{"formula": "Li3PuSe3", "sg": "R-3", "xc": "r²SCAN", "V/N [Å³/atom]": 23.1}
{"formula": "Ba2EuPaO6", "sg": "P2_1/c", "xc": "r²SCAN", "V/N [Å³/atom]": 17.1}
{"formula": "nickel fluoride (NiF2)", "sg": "Pbcn", "experiment": "NiF2 (P42/mnm): volume 11.11 Å³/atom (diffraction)", "xc": "r2SCAN+U", "V/N [Å³/atom]": 10.9}
{"formula": "Sr2Pt4CuAl3", "sg": "P-4m2", "xc": "r²SCAN", "V/N [Å³/atom]": 19.4}
{"formula": "C24H20O10S2", "sg": "P-1", "xc": "r2SCAN+rVV10", "V/N [Å³/atom]": 9.4}
{"formula": "YPd2Bi", "sg": "Fm-3m", "xc": "r²SCAN", "V/N [Å³/atom]": 20.5}
{"formula": "PdCu4Ga4", "sg": "I4/mmm", "xc": "r²SCAN", "V/N [Å³/atom]": 13.5}
{"formula": "NaH2SI", "sg": "Pmma", "xc": "r2SCAN+rVV10", "V/N [Å³/atom]": 23.4}